Relaxed structures from a DFT study of interstitial N in NbO2 (I41/a)

They can include metastable forms and reference structures, such as a clean host or a free molecule. Learned potentials proposed many of the starting structures, and made any amorphous part.

A periodic cell (NNb32O64, charge -3), relaxed in r2SCAN with forces of up to 0.20 eV/Å left:
97
Lattice="-6.8629 -6.8629 -2.9952 -6.8629 6.8629 -2.9952 0 0 -11.981" pbc="T T T"
O -11.921 0.16 -16.431
O -6.961 -5.108 -14.971
Nb -8.745 -2.089 -14.974
O -10.659 -1.807 -14.95
O -9.919 1.643 -14.993
O -7.193 1.687 -14.732
Nb -8.576 -5.085 -13.655
Nb -5.189 -1.618 -13.66
O -8.388 -0.466 -13.734
Nb -5.179 4.981 -13.637
O -11.982 0.317 -13.529
O -5.185 0.3 -13.468
O -8.449 3.788 -13.533
O -5.022 -3.639 -13.413
Nb -8.775 1.76 -13.395
O -5.208 3.062 -13.439
O -8.603 -3.032 -13.247
Nb -5.218 -5.182 -12.146
Nb -1.881 -1.733 -12.079
O -7.137 -5.096 -12.026
O -10.551 -1.891 -11.987
O -6.568 -1.665 -11.997
O -3.829 -1.705 -11.981
Nb -8.638 -1.302 -11.991
N -9.731 0.541 -11.99
O -7.254 1.611 -12.018
O -3.337 1.689 -12.034
O -6.559 5.224 -12.016
Nb -11.574 1.623 -11.852
O -9.888 2.772 -11.928
Nb -5.258 1.662 -11.799
O -5.272 3.239 -10.55
O -5.097 -3.852 -10.494
O -8.533 -2.989 -10.538
O -1.717 -0.24 -10.531
Nb -8.687 1.715 -10.475
Nb -5.253 -1.907 -10.425
O -11.991 0.116 -10.413
O -5.239 0.161 -10.428
O -8.338 3.702 -10.377
Nb -8.489 -4.939 -10.296
O -8.297 -0.348 -10.265
Nb -5.246 5.236 -10.324
O -3.656 -1.589 -9.242
Nb -5.02 1.713 -9.117
O -6.924 -5.163 -8.961
O -10.63 -1.755 -9.023
O -10.12 1.659 -8.955
O -7.097 1.733 -8.996
O -6.631 -1.853 -8.933
Nb -1.682 -1.68 -8.868
O -3.103 1.792 -8.943
O -6.728 5.245 -8.885
Nb -8.711 -1.741 -8.828
Nb -5.03 -1.638 -7.679
Nb -8.589 1.918 -7.715
O -1.697 -0.079 -7.604
Nb -5.189 4.965 -7.636
O -8.608 -0.162 -7.526
O -11.969 0.341 -7.524
O -5.129 0.302 -7.467
O -8.593 3.824 -7.493
O -5.11 -3.636 -7.446
O -8.562 -3.259 -7.411
O -5.215 3.037 -7.423
Nb -11.971 -1.612 -7.304
Nb -5.298 -5.185 -6.194
Nb -8.403 -1.673 -6.203
Nb -1.855 -1.587 -6.178
O -7.23 1.654 -6.169
O -3.77 -1.766 -5.958
O -6.471 -1.726 -6.019
O -3.214 1.758 -5.999
O -6.523 5.141 -5.979
O -7.214 -5.177 -5.943
O -10.447 -1.697 -5.905
Nb -11.808 1.688 -5.866
O -9.847 1.693 -5.939
Nb -5.256 1.666 -5.77
Nb -8.456 5.138 -5.778
O -8.572 -3.082 -4.697
Nb -1.673 1.594 -4.651
O -5.07 -3.863 -4.554
O -8.502 -0.408 -4.454
O -5.115 0.071 -4.518
Nb -8.244 1.519 -4.455
O -5.164 3.285 -4.543
O -1.762 -0.33 -4.42
O -8.531 3.555 -4.436
Nb -8.595 -5.036 -4.285
Nb -5.139 -1.904 -4.336
Nb -5.151 1.687 -3.16
O -6.692 -1.96 -3.037
O -3.607 -1.79 -3.017
O -3.167 1.712 -2.984
O -6.672 5.227 -3.008
O -1.707 -0.192 -1.46

A periodic cell (NNb32O64, charge -1), relaxed in r2SCAN with forces of up to 0.18 eV/Å left:
97
Lattice="-6.8629 -6.8629 -2.9952 -6.8629 6.8629 -2.9952 0 0 -11.981" pbc="T T T"
O -11.914 0.24 -16.411
O -9.829 1.536 -15.23
O -7.017 -5.102 -14.959
O -10.641 -1.72 -14.962
O -7.215 1.739 -14.978
O -6.666 5.329 -14.866
Nb -8.694 -1.696 -14.811
Nb -5.14 -1.579 -13.649
Nb -5.135 4.991 -13.591
O -8.631 -0.11 -13.509
O -5.214 0.342 -13.506
Nb -8.995 1.999 -13.463
O -5.216 3.07 -13.489
O -8.381 3.829 -13.526
O -8.575 -3.225 -13.411
O -12.06 0.384 -13.386
O -5.225 -3.599 -13.339
Nb -12.005 -1.604 -13.291
O -7.163 -5.366 -12.162
Nb -8.413 -1.633 -12.167
Nb -1.822 -1.669 -12.148
Nb -5.086 -5.083 -12.023
O -6.488 -1.668 -11.953
O -3.763 -1.687 -12.001
O -7.309 1.739 -12.036
O -3.323 1.736 -12.003
O -6.455 5.203 -11.969
O -10.457 -1.611 -11.928
O -9.971 1.604 -11.758
Nb -5.371 1.653 -11.796
Nb -8.425 5.216 -11.799
N -4.019 -3.989 -10.559
Nb -1.743 1.577 -10.648
Nb -8.167 -4.877 -10.525
O -6.279 -3.919 -10.52
O -8.699 -2.991 -10.477
O -8.495 -0.321 -10.519
O -1.777 -0.339 -10.467
O -12.032 0.386 -10.538
O -5.147 3.231 -10.474
O -8.497 3.635 -10.529
O -5.122 0.087 -10.442
Nb -5.112 -2.094 -10.347
Nb -8.542 1.617 -10.262
O -3.517 -1.767 -9.078
Nb -4.92 1.635 -9.143
Nb -5.15 -4.866 -9.012
O -10.101 1.695 -8.959
O -6.691 -1.759 -8.872
Nb -8.666 -1.619 -8.886
O -10.655 -1.538 -8.928
O -6.946 1.72 -8.929
O -2.959 1.758 -8.915
O -6.647 5.182 -8.858
O -7.289 -5.199 -8.78
Nb -5.046 -1.738 -7.693
Nb -8.521 1.849 -7.674
Nb -5.088 5.02 -7.589
O -8.717 -3.234 -7.516
O -5.02 0.25 -7.5
O -5.042 3.113 -7.487
O -1.603 -0.123 -7.449
O -12.008 0.392 -7.425
O -8.509 3.791 -7.441
O -5.138 -3.763 -7.295
Nb -12.029 -1.641 -7.292
O -8.55 -0.15 -7.348
Nb -8.404 -1.745 -6.156
O -2.972 1.742 -6.238
O -6.482 -1.787 -6.053
Nb -1.802 -1.693 -6.141
O -7.043 1.729 -6.085
Nb -5.371 -5.298 -6.022
O -7.305 -5.133 -6.009
O -3.731 -1.774 -5.963
O -10.484 -1.644 -5.961
O -9.874 1.791 -5.95
O -6.473 5.29 -6.026
Nb -4.957 1.664 -5.843
Nb -11.826 1.754 -5.768
Nb -8.423 5.158 -5.83
O -5.177 0.078 -4.563
Nb -8.278 1.551 -4.589
O -5.162 3.301 -4.606
O -5.129 -3.858 -4.533
O -8.614 -3.062 -4.537
O -8.462 -0.384 -4.52
O -1.83 -0.319 -4.46
Nb -2.091 1.599 -4.471
O -8.502 3.62 -4.475
Nb -8.605 -4.994 -4.26
Nb -5.128 -1.895 -4.345
Nb -5.103 1.702 -3.221
O -6.685 -1.811 -3.051
O -3.589 -1.775 -3.03
O -3.168 1.738 -2.789
O -1.709 -0.137 -1.575

A periodic cell (NNb32O64, charge +1), relaxed in r2SCAN with forces of up to 0.18 eV/Å left:
97
Lattice="-6.8629 -6.8629 -2.9952 -6.8629 6.8629 -2.9952 0 0 -11.981" pbc="T T T"
O -11.894 0.342 -16.473
O -9.827 1.547 -15.191
O -10.647 -1.675 -14.963
Nb -11.932 1.72 -14.961
O -7.007 -5.069 -14.948
O -7.226 1.758 -14.937
O -6.652 5.344 -14.864
Nb -8.689 -1.69 -14.802
Nb -5.131 -1.648 -13.657
Nb -5.137 5.008 -13.562
O -8.607 -0.113 -13.497
O -5.199 0.299 -13.53
O -5.22 3.098 -13.497
O -8.403 3.859 -13.5
O -8.604 -3.217 -13.382
O -12.055 0.357 -13.405
Nb -8.951 1.995 -13.45
Nb -11.983 -1.687 -13.269
O -5.192 -3.654 -13.243
O -7.164 -5.379 -12.147
Nb -8.428 -1.625 -12.146
Nb -1.804 -1.645 -12.146
O -7.297 1.74 -12.052
O -6.489 -1.691 -11.955
O -3.754 -1.695 -11.987
O -3.315 1.734 -12.015
O -10.465 -1.586 -11.894
O -6.473 5.26 -11.942
O -9.966 1.554 -11.793
Nb -5.352 1.612 -11.826
Nb -8.427 5.228 -11.831
O -12.043 0.396 -10.555
Nb -1.743 1.603 -10.646
O -8.54 3.648 -10.573
Nb -8.203 -4.889 -10.53
O -6.265 -3.918 -10.532
N -4.01 -3.949 -10.523
O -8.689 -2.996 -10.458
O -8.467 -0.315 -10.486
O -1.826 -0.329 -10.457
O -5.112 0.065 -10.472
O -5.141 3.205 -10.537
Nb -5.109 -2.158 -10.438
Nb -8.543 1.623 -10.28
Nb -4.936 1.611 -9.156
Nb -5.157 -4.917 -9.037
O -6.609 -1.664 -8.966
O -3.638 -1.682 -8.975
O -10.635 -1.519 -8.958
O -10.1 1.688 -8.97
Nb -8.684 -1.636 -8.853
O -6.95 1.738 -8.935
O -2.985 1.751 -8.905
O -6.649 5.159 -8.896
O -7.285 -5.223 -8.817
Nb -8.525 1.877 -7.687
Nb -5.121 -1.728 -7.636
Nb -5.111 4.98 -7.583
O -8.64 -3.238 -7.536
O -1.66 -0.142 -7.458
O -5.061 0.237 -7.484
O -5.043 3.093 -7.475
O -5.159 -3.819 -7.369
O -8.538 -0.144 -7.374
O -11.969 0.39 -7.395
O -8.5 3.809 -7.444
Nb -12.015 -1.653 -7.286
O -2.992 1.741 -6.207
Nb -8.434 -1.73 -6.148
Nb -1.822 -1.698 -6.141
O -7.061 1.73 -6.099
Nb -5.366 -5.359 -6.001
O -7.297 -5.149 -6.014
O -6.488 -1.824 -6.032
O -3.759 -1.819 -6.01
O -6.458 5.316 -6.011
O -10.481 -1.661 -5.916
O -9.862 1.823 -5.944
Nb -4.988 1.655 -5.823
Nb -11.818 1.87 -5.844
Nb -8.43 5.173 -5.824
O -5.13 -3.87 -4.615
Nb -8.258 1.569 -4.575
O -5.13 3.303 -4.593
O -8.617 -3.051 -4.526
O -8.454 -0.36 -4.514
O -1.798 -0.32 -4.506
O -5.172 0.064 -4.534
Nb -2.082 1.59 -4.456
O -8.482 3.639 -4.461
Nb -8.594 -4.974 -4.257
Nb -5.131 -1.902 -4.315
Nb -5.118 1.688 -3.207
O -6.697 -1.824 -3.037
O -3.558 -1.743 -3.042
O -3.16 1.752 -2.795
O -1.697 -0.125 -1.567

A periodic cell (NNb32O64, charge +3), relaxed in r2SCAN with forces of up to 0.24 eV/Å left:
97
Lattice="-6.8629 -6.8629 -2.9952 -6.8629 6.8629 -2.9952 0 0 -11.981" pbc="T T T"
Nb -12.061 -1.611 -16.645
O -12.141 0.366 -16.228
O -7.286 -5.256 -14.998
O -10.669 -1.704 -15.009
O -10.228 1.742 -15.001
O -7.123 1.711 -14.98
O -6.799 5.022 -14.878
Nb -8.732 -1.706 -14.834
Nb -8.655 1.857 -13.681
Nb -5.186 -1.909 -13.606
O -5.254 -3.85 -13.517
O -8.605 -3.296 -13.526
O -12.022 0.257 -13.465
O -5.134 3.152 -13.456
O -8.786 3.789 -13.464
O -8.589 -0.174 -13.413
O -5.148 0.239 -13.414
Nb -8.505 -1.771 -12.175
Nb -1.87 -1.771 -12.165
O -3.028 1.916 -12.181
O -7.21 2.008 -12.203
O -7.332 -5.131 -12.049
O -6.535 -1.748 -11.971
O -3.863 -1.724 -11.973
Nb -5.136 1.661 -12.046
Nb -11.769 1.787 -12.021
O -10.507 -1.745 -11.891
O -9.82 1.682 -11.899
O -6.533 5.058 -11.934
Nb -8.477 5.081 -11.846
Nb -5.396 -5.044 -11.712
N -6.266 0.541 -10.593
O -4.028 0.521 -10.573
O -8.541 -3.09 -10.523
Nb -5.195 -1.247 -10.452
O -8.705 -0.398 -10.462
O -1.625 -0.389 -10.491
O -11.925 0.268 -10.492
Nb -8.152 1.466 -10.522
Nb -2.099 1.482 -10.488
O -5.168 -3.536 -10.433
O -5.107 3.066 -10.436
O -8.538 3.581 -10.445
Nb -8.548 -5.035 -10.289
Nb -5.149 5.081 -10.334
Nb -11.768 1.743 -9.226
O -6.974 -5.165 -8.97
O -6.621 -1.798 -8.976
O -3.732 -1.72 -8.974
Nb -5.178 1.483 -9.048
O -9.842 1.705 -8.996
O -10.681 -1.805 -8.918
Nb -8.757 -1.775 -8.892
O -6.68 5.205 -8.947
O -7.227 1.839 -8.79
O -3.112 1.831 -8.832
O -12.04 0.394 -7.695
Nb -5.188 -1.532 -7.65
O -8.545 -0.2 -7.598
O -1.73 -0.199 -7.589
Nb -5.18 4.967 -7.598
O -5.09 -3.618 -7.493
O -5.216 3.039 -7.497
O -8.651 3.778 -7.522
O -8.56 -3.251 -7.381
Nb -12.093 -1.564 -7.258
O -5.171 0.422 -7.332
Nb -8.661 1.853 -7.284
O -7.042 -5.138 -6.06
Nb -8.497 -1.676 -6.15
Nb -1.867 -1.71 -6.15
O -10.474 -1.67 -5.962
O -6.509 -1.684 -6.025
O -3.814 -1.682 -6.006
Nb -12.182 1.366 -5.951
O -10.157 1.601 -6.01
O -7.204 1.722 -5.975
O -3.24 1.772 -6.007
O -6.547 5.168 -6.008
Nb -8.493 5.184 -5.848
Nb -5.204 1.754 -5.703
Nb -8.437 -4.987 -4.713
Nb -1.66 1.603 -4.658
O -8.682 3.58 -4.655
O -5.179 -3.867 -4.499
O -8.484 -3.061 -4.492
O -8.616 -0.333 -4.537
O -1.76 -0.329 -4.459
O -5.162 0.211 -4.464
Nb -5.189 -1.91 -4.374
O -5.205 3.248 -4.379
Nb -8.689 1.598 -4.348
O -6.676 -1.655 -3.051
O -3.687 -1.727 -3.063
Nb -5.092 1.715 -2.987
O -3.089 1.711 -2.981
O -1.774 -0.173 -1.463

A periodic cell (NNb32O64, charge -2, atomic moments summing to 0.9 μB), relaxed in r2SCAN with forces of up to 0.22 eV/Å left:
97
Lattice="-6.8629 -6.8629 -2.9952 -6.8629 6.8629 -2.9952 0 0 -11.981" pbc="T T T"
O -11.911 0.162 -16.424
O -6.955 -5.108 -14.976
Nb -8.743 -2.083 -14.973
O -9.925 1.642 -14.998
O -10.659 -1.813 -14.942
O -7.18 1.691 -14.737
Nb -8.576 -5.087 -13.653
Nb -5.184 -1.619 -13.657
O -8.381 -0.461 -13.723
Nb -5.179 4.98 -13.633
O -11.99 0.313 -13.532
O -5.185 0.299 -13.465
O -8.45 3.785 -13.54
O -5.008 -3.643 -13.412
Nb -8.756 1.77 -13.417
O -5.206 3.061 -13.432
O -8.607 -3.035 -13.246
Nb -5.227 -5.18 -12.141
Nb -1.879 -1.729 -12.085
O -7.145 -5.095 -12.028
O -10.559 -1.898 -11.985
O -6.567 -1.673 -12
O -3.831 -1.697 -11.974
Nb -8.642 -1.32 -11.993
N -9.75 0.541 -12
O -7.254 1.622 -12.009
O -3.33 1.69 -12.036
O -6.563 5.223 -12.016
Nb -11.564 1.619 -11.883
O -9.901 2.775 -11.936
Nb -5.243 1.66 -11.799
O -5.299 3.232 -10.551
O -5.1 -3.851 -10.488
O -8.532 -2.991 -10.546
O -1.72 -0.235 -10.531
Nb -8.707 1.707 -10.538
Nb -5.259 -1.899 -10.433
O -11.997 0.139 -10.408
O -5.264 0.171 -10.409
O -8.358 3.694 -10.386
Nb -8.487 -4.941 -10.299
O -8.304 -0.35 -10.279
Nb -5.249 5.228 -10.324
O -3.667 -1.591 -9.247
Nb -5.033 1.721 -9.102
O -6.923 -5.167 -8.963
O -10.632 -1.75 -9.028
O -10.048 1.667 -8.968
O -7.164 1.738 -9
O -3.125 1.796 -8.957
O -6.624 -1.858 -8.929
Nb -1.686 -1.674 -8.872
O -6.731 5.249 -8.882
Nb -8.71 -1.749 -8.832
Nb -5.021 -1.638 -7.666
O -1.708 -0.074 -7.609
Nb -8.583 1.92 -7.642
Nb -5.195 4.968 -7.628
O -8.608 -0.171 -7.533
O -11.938 0.347 -7.525
O -5.142 0.3 -7.478
O -8.591 3.824 -7.5
O -5.12 -3.66 -7.448
O -8.565 -3.262 -7.407
O -5.233 3.041 -7.416
Nb -11.971 -1.616 -7.301
Nb -5.277 -5.182 -6.169
Nb -8.406 -1.677 -6.205
Nb -1.856 -1.589 -6.187
O -7.211 1.635 -6.159
O -7.19 -5.172 -5.955
O -3.777 -1.767 -5.955
O -6.467 -1.727 -6.017
O -3.211 1.758 -6.008
O -6.523 5.149 -5.975
O -10.447 -1.696 -5.9
Nb -11.827 1.685 -5.855
O -9.838 1.693 -5.942
Nb -5.234 1.664 -5.766
Nb -8.46 5.147 -5.778
O -8.566 -3.08 -4.695
Nb -1.665 1.594 -4.656
O -5.036 -3.872 -4.551
O -5.113 0.077 -4.503
O -5.16 3.283 -4.543
O -8.499 -0.411 -4.447
O -1.768 -0.327 -4.424
Nb -8.267 1.516 -4.444
O -8.526 3.558 -4.442
Nb -8.589 -5.033 -4.29
Nb -5.142 -1.902 -4.335
Nb -5.132 1.691 -3.15
O -6.687 -1.976 -3.03
O -3.609 -1.795 -3.024
O -3.161 1.715 -2.972
O -6.671 5.235 -3.004
O -1.697 -0.185 -1.463

A periodic cell (NNb32O64, atomic moments summing to 0.9 μB), relaxed in r2SCAN with forces of up to 0.19 eV/Å left:
97
Lattice="-6.8629 -6.8629 -2.9952 -6.8629 6.8629 -2.9952 0 0 -11.981" pbc="T T T"
O -11.908 0.255 -16.424
O -9.831 1.539 -15.212
O -7.014 -5.09 -14.955
O -10.643 -1.71 -14.956
O -7.217 1.744 -14.972
Nb -11.946 1.767 -15.009
O -6.659 5.329 -14.859
Nb -8.693 -1.694 -14.811
Nb -5.131 -1.592 -13.656
Nb -5.133 4.989 -13.58
O -8.62 -0.112 -13.509
O -5.205 0.333 -13.508
Nb -8.98 1.998 -13.456
O -5.217 3.072 -13.491
O -8.392 3.839 -13.516
O -8.588 -3.219 -13.401
O -12.061 0.38 -13.392
O -5.203 -3.6 -13.304
Nb -12 -1.627 -13.281
O -7.165 -5.366 -12.158
Nb -8.415 -1.629 -12.161
Nb -1.81 -1.659 -12.149
O -6.487 -1.672 -11.959
O -3.754 -1.689 -11.995
O -7.307 1.738 -12.043
O -3.321 1.738 -12.005
O -6.46 5.219 -11.963
O -10.462 -1.591 -11.921
O -9.968 1.577 -11.771
Nb -5.367 1.643 -11.805
Nb -8.421 5.221 -11.812
Nb -1.746 1.587 -10.646
Nb -8.178 -4.878 -10.527
N -4.015 -3.97 -10.538
O -6.274 -3.911 -10.526
O -8.701 -2.99 -10.476
O -8.485 -0.322 -10.505
O -1.794 -0.334 -10.464
O -5.116 0.08 -10.453
O -12.032 0.397 -10.532
O -5.15 3.229 -10.498
O -8.505 3.64 -10.539
Nb -5.109 -2.11 -10.387
Nb -8.543 1.617 -10.268
Nb -4.928 1.631 -9.147
Nb -5.15 -4.879 -9.026
O -3.558 -1.734 -9.021
O -10.098 1.696 -8.962
O -6.669 -1.712 -8.92
Nb -8.677 -1.629 -8.874
O -10.649 -1.528 -8.936
O -6.949 1.725 -8.927
O -2.971 1.759 -8.912
O -6.647 5.187 -8.863
O -7.286 -5.213 -8.799
Nb -5.084 -1.734 -7.672
Nb -8.523 1.858 -7.674
Nb -5.096 5.008 -7.588
O -8.684 -3.237 -7.526
O -1.626 -0.131 -7.457
O -5.035 0.244 -7.497
O -5.041 3.11 -7.48
O -8.549 -0.148 -7.354
O -11.997 0.387 -7.416
O -8.506 3.797 -7.442
O -5.147 -3.792 -7.326
Nb -12.026 -1.652 -7.289
Nb -8.413 -1.74 -6.155
O -2.976 1.743 -6.231
Nb -1.806 -1.695 -6.142
O -7.048 1.728 -6.083
Nb -5.37 -5.318 -6.004
O -7.302 -5.137 -6.01
O -6.483 -1.811 -6.045
O -3.739 -1.797 -5.991
O -10.483 -1.66 -5.95
O -6.467 5.297 -6.023
O -9.874 1.798 -5.947
Nb -4.963 1.659 -5.841
Nb -11.828 1.775 -5.773
Nb -8.422 5.162 -5.827
O -5.124 -3.863 -4.551
O -5.176 0.069 -4.567
Nb -8.28 1.557 -4.587
O -5.152 3.297 -4.605
O -8.616 -3.057 -4.534
O -8.46 -0.38 -4.52
O -1.823 -0.319 -4.474
Nb -2.09 1.593 -4.466
O -8.499 3.626 -4.472
Nb -8.602 -4.986 -4.258
Nb -5.127 -1.896 -4.339
Nb -5.107 1.693 -3.218
O -6.682 -1.824 -3.042
O -3.579 -1.77 -3.039
O -3.166 1.748 -2.791
O -1.708 -0.131 -1.575

A periodic cell (NNb32O64, charge +2, atomic moments summing to 0.9 μB), relaxed in r2SCAN with forces of up to 0.15 eV/Å left:
97
Lattice="-6.8629 -6.8629 -2.9952 -6.8629 6.8629 -2.9952 0 0 -11.981" pbc="T T T"
Nb -11.989 -1.53 -16.595
O -12.022 0.401 -16.479
O -10.673 -1.757 -14.963
O -10.11 1.667 -15.018
O -7.048 -5.035 -14.896
Nb -8.718 -1.982 -14.947
O -7.067 1.677 -14.875
Nb -5.129 -1.861 -13.677
Nb -8.698 -4.999 -13.581
O -5.152 0.213 -13.56
Nb -8.621 1.536 -13.6
O -8.616 -0.407 -13.479
O -11.993 0.128 -13.475
O -5.152 3.169 -13.481
O -8.616 3.659 -13.526
O -5.129 -3.801 -13.25
O -8.609 -3.03 -13.25
Nb -8.513 5.163 -12.273
Nb -5.211 1.654 -12.24
Nb -1.847 -1.715 -12.092
O -3.222 1.431 -12.067
Nb -11.881 1.692 -12.093
O -7.254 -5.165 -12.027
O -10.56 -1.699 -11.997
O -6.551 -1.633 -12.014
O -7.2 1.722 -12.008
O -6.557 5.119 -11.973
O -3.786 -1.686 -11.938
O -9.91 1.716 -11.94
Nb -5.296 -5.191 -11.735
Nb -8.475 -1.654 -11.709
O -9.017 3.85 -10.775
O -4.652 2.989 -10.739
O -5.163 -3.613 -10.477
O -8.629 -0.189 -10.452
O -1.682 -0.203 -10.542
O -11.837 0.253 -10.468
O -5.275 0.457 -10.493
O -8.537 -3.173 -10.444
Nb -8.448 1.975 -10.363
Nb -5.278 4.864 -10.357
Nb -5.16 -1.527 -10.34
N -6.854 3.408 -9.715
Nb -5.376 2.079 -9.07
Nb -8.389 4.797 -9.097
O -10.634 -1.752 -8.999
O -6.662 -1.686 -9.022
O -3.634 -1.407 -8.998
O -10.023 1.729 -8.987
O -7.064 -5.181 -8.922
Nb -8.652 -1.7 -8.869
O -3.159 1.78 -8.945
O -7.23 1.185 -8.841
O -6.526 5.641 -8.827
Nb -8.613 1.833 -7.571
Nb -5.11 5.036 -7.569
O -5.151 -3.67 -7.546
O -8.61 -3.248 -7.473
Nb -5.073 -1.503 -7.55
O -1.63 -0.422 -7.485
O -12 0.434 -7.476
O -5.184 0.421 -7.514
O -8.783 -0.205 -7.414
Nb -1.761 1.545 -7.416
Nb -12.006 -1.509 -7.337
O -5.25 3.061 -7.325
O -8.447 3.812 -7.349
Nb -5.247 -5.138 -6.257
Nb -8.409 -1.722 -6.199
O -3.265 1.675 -6.079
O -7.184 -5.167 -6.013
O -3.687 -1.806 -6.007
O -7.232 1.644 -6.011
O -6.457 5.234 -6.023
O -10.492 -1.689 -5.936
O -6.482 -1.695 -5.932
O -9.969 1.798 -5.945
Nb -5.264 1.686 -5.764
Nb -8.439 5.181 -5.774
O -5.107 -3.837 -4.701
O -8.631 -3.062 -4.662
Nb -1.748 1.498 -4.645
O -1.733 -0.415 -4.527
O -5.185 3.263 -4.507
O -8.47 3.621 -4.496
O -8.573 -0.409 -4.438
O -5.157 0.168 -4.442
Nb -8.558 -5.017 -4.332
Nb -5.079 -1.863 -4.313
Nb -8.567 1.532 -4.347
Nb -5.019 1.733 -3.109
Nb -5.069 -4.832 -2.977
O -6.732 -1.877 -3.003
O -3.513 -1.733 -3.038
O -3.069 1.699 -2.933
O -6.654 5.155 -2.915
O -1.573 -0.175 -1.472

A periodic cell (NNb32O64, charge +1), relaxed in r2SCAN with forces of up to 0.17 eV/Å left:
97
Lattice="-6.8629 -6.8629 -2.9952 -6.8629 6.8629 -2.9952 0 0 -11.981" pbc="T T T"
O -12.042 0.131 -16.497
O -10.731 -1.756 -15.042
O -7.076 1.623 -14.992
O -10.026 1.693 -14.995
Nb -8.502 4.923 -14.901
Nb -8.776 -1.625 -14.82
Nb -5.15 -1.618 -13.654
O -8.562 -0.081 -13.501
O -5.212 0.318 -13.46
O -11.837 0.351 -13.464
Nb -8.539 2.173 -13.53
O -4.993 3.001 -13.495
O -5.131 -3.651 -13.366
O -8.575 -3.219 -13.446
O -9.708 3.932 -13.442
N -7.441 3.936 -13.427
Nb -5.545 4.875 -13.425
Nb -11.97 -1.593 -13.289
Nb -8.361 -1.645 -12.164
Nb -5.258 -5.236 -12.114
O -3.706 -1.562 -12.145
O -3.224 1.599 -12.061
O -7.2 -5.215 -12.028
O -7.204 1.688 -12.001
O -9.894 1.757 -11.981
O -10.388 -1.71 -11.933
O -6.406 -1.728 -11.9
Nb -8.626 5.09 -11.919
Nb -5.237 1.641 -11.813
Nb -11.867 1.673 -11.801
O -6.537 5.409 -11.779
Nb -1.701 1.645 -10.673
O -5.13 3.233 -10.571
O -5.251 -3.85 -10.473
O -8.477 -3.086 -10.508
Nb -4.772 -1.973 -10.531
O -1.724 -0.367 -10.542
O -5.098 0.13 -10.463
O -8.541 3.641 -10.493
Nb -8.552 -5.009 -10.367
O -8.503 -0.358 -10.404
O -11.934 0.152 -10.403
Nb -8.545 1.558 -10.363
O -6.447 -1.768 -9.156
Nb -5.003 1.701 -9.151
O -7.01 -5.273 -9.069
O -10.505 -1.779 -9.09
O -3.07 1.735 -8.993
O -10.082 1.787 -8.985
O -6.674 5.169 -8.971
O -7.027 1.831 -8.945
Nb -8.461 -1.732 -8.78
O -3.889 -1.579 -8.795
Nb -8.57 1.891 -7.666
Nb -5.095 4.977 -7.689
O -1.742 -0.209 -7.623
O -5.198 -3.606 -7.498
Nb -11.653 -1.585 -7.523
O -8.578 -0.072 -7.454
O -11.876 0.343 -7.488
O -5.27 0.35 -7.482
O -8.569 3.867 -7.466
O -8.57 -3.318 -7.365
Nb -5.524 -1.57 -7.436
O -5.098 3.061 -7.442
Nb -8.579 -1.668 -6.155
Nb -1.918 -1.675 -6.203
Nb -5.265 -5.151 -6.143
O -3.239 1.675 -6.066
O -7.21 -5.272 -5.97
O -3.845 -1.708 -6.021
O -9.922 1.827 -5.966
O -7.219 1.818 -5.968
O -6.395 5.15 -5.96
Nb -8.342 5.288 -5.967
O -10.676 -1.763 -5.871
O -6.595 -1.743 -5.787
Nb -11.863 1.696 -5.822
Nb -5.264 1.713 -5.823
Nb -1.694 1.64 -4.696
O -5.173 0.153 -4.567
O -8.531 3.795 -4.611
O -5.137 -3.807 -4.525
O -8.647 -3.105 -4.509
O -1.715 -0.365 -4.511
O -8.63 -0.259 -4.507
O -5.111 3.228 -4.45
Nb -8.574 -4.995 -4.392
Nb -5.147 -1.877 -4.266
Nb -8.556 1.709 -4.348
O -6.419 5.255 -3.202
O -7.029 -5.147 -3.07
Nb -5.005 1.647 -3.12
O -6.734 -1.766 -3.029
O -3.58 -1.693 -2.979
O -3.057 1.529 -3.01
O -1.595 -0.391 -1.457
